crystal & space group & system & theory & remark & result & experiment \\
\hline
WNb2ReS8 & Pmm2 & -3% biaxial strain parallel to (001), zero out-of-plane strain & optB88-vdW & - & computed band gap E_g 0.00 eV & - \\
TiMoN2 & P3m1 & - & PET-MAD-S 1.6 (machine-learned potential) & - & formation energy from the elements -1.14 eV/atom & - \\
ScGe2SbSe5 & - & sheet & DFT-HSE06 & - & computed band gap E_g 0.96 eV & - \\
A15 Cr3Si & - & - & DFT-PBEsol & - & lattice parameter a 4.464 Å; density 6.871 g/cm³; average distance from each atom to its closest neighbor 2.298 Å & a = 4.56 Å, density = 6.45 g/cm³ (cubic, theoretical density) \\
BeGa2O4 & P2_1/m & +3.6% biaxial strain parallel to (001) & DFT-PBE & - & strain energy 18.85 meV/atom; direction-averaged in-plane stress σ_ip (positive for tension) 7.051 GPa & - \\
corundum-type In2O3 & R-3c & +2% biaxial strain in the (0001) plane & DFT (LDA) & - & computed band gap E_g 0.81 eV & unstrained In2O3 (corundum (α), R-3c): optical gap = 3.7 eV \\
NbAs & I4_1md & +2% biaxial strain parallel to (001) & DFT-PBEsol & - & strain energy 13.38 meV/atom; direction-averaged in-plane stress σ_ip (positive for tension) 5.936 GPa & - \\
Ba2TaSnO6 & P4/mmm & +1.2% biaxial strain parallel to (100) & DFT-PBEsol & - & atomic volume 14.8 Å^3/atom & - \\
ZrTaN2 & P-3m1 & constrained to the ZrMoN2 lattice & DFT-PBE & - & DOS near E_F (about ±0.2 eV) 0.387 states/eV per atom; mean Fermi velocity ⟨v_F⟩ 5.188 10⁵ m/s & - \\
GeSi5N8 & I-4 & - & optB88-vdW & - & electron band mass 0.64 m_0 & - \\
GeSi3O8 & P312 & - & DFT-r2SCAN & - & lattice parameter a 5.053 Å; c-axis length 17.44 Å; density 2.453 g/cm³; average distance from each atom to its closest neighbor 1.618 Å & - \\
ε-CoSi & - & +1.5% biaxial strain parallel to (111) & DFT-PBE & - & strain energy 5.980 meV/atom; direction-averaged in-plane stress σ_ip (positive for tension) 5.931 GPa & - \\
CrMoN2 & Pmm2 & - & DFT-PBEsol & - & DOS near E_F (about ±0.2 eV) 0.644 states/eV per atom; mean Fermi velocity ⟨v_F⟩ 3.424 10⁵ m/s & - \\
NiSi2 & Fm-3m & -1.5% uniaxial strain along [001] & DFT-r2SCAN & without LO-TO splitting & highest phonon wavenumber at q = 0 (without LO–TO splitting) 352 cm^-1 & - \\
Ga3Al2As4Sb & R3m & - & PBE+D3(BJ) & doubtful: it includes the strain energy of another functional's geometry & formation energy from the elements -0.27 eV/atom & - \\
SnGe2O6 & C2/c & +0.5% biaxial strain parallel to (001) & DFT-PBEsol & - & lowest zone-center optical phonon frequency (negative if imaginary) 57.29 cm^-1 & - \\
In3Ga3Se5Te & Cm & - & r2SCAN+rVV10 & - & computed lowest direct band-gap energy E_dir 0.978 eV & - \\
4H-Ag & P63/mmc & - & PET-OMat-S (machine-learned potential) & - & atomic volume 17.8 Å^3/atom & volume = 18.04 Å³/atom (diffraction) \\
GaAl2B2N5 & Cm & [001] axis strained uniaxially by -2% & SevenNet-l3i5 (machine-learned potential) & - & strain energy 3.055 meV/atom; applied uniaxial stress (σ > 0 for tension) -5.420 GPa & - \\
InGaPAs & P3m1 & +1% biaxial strain parallel to (11-20) & DFT-PBEsol & - & lowest zone-center optical phonon frequency (negative if imaginary) 53.04 cm^-1 & - \\
TaNbAsP & Imm2 & +0.8% uniaxial strain along [010] & PET-OMat-S (machine-learned potential) & - & strain energy 0.627 meV/atom; applied uniaxial stress (σ > 0 for tension) 1.483 GPa & - \\
NbMoS4 & P-6m2 & +3% biaxial strain parallel to (0001), zero out-of-plane strain & PBE+D3(BJ) & - & total DOS at the Fermi energy 0.479 states/eV per atom; strain energy 25.09 meV/atom; direction-averaged in-plane stress σ_ip (positive for tension) 7.016 GPa & - \\
TiHfSi & P63/mmc & +2.4% biaxial strain in the (0001) plane, other dimensions held & DFT-PBEsol & doubtful & DOS near E_F (about ±0.2 eV) 0.399 states/eV per atom & - \\
YGaAlN3 & P3m1 & constrained to the InGaAlN3 lattice & DFT-PBEsol & without LO-TO splitting & highest phonon wavenumber at q = 0 (without LO–TO splitting) 809 cm^-1 & - \\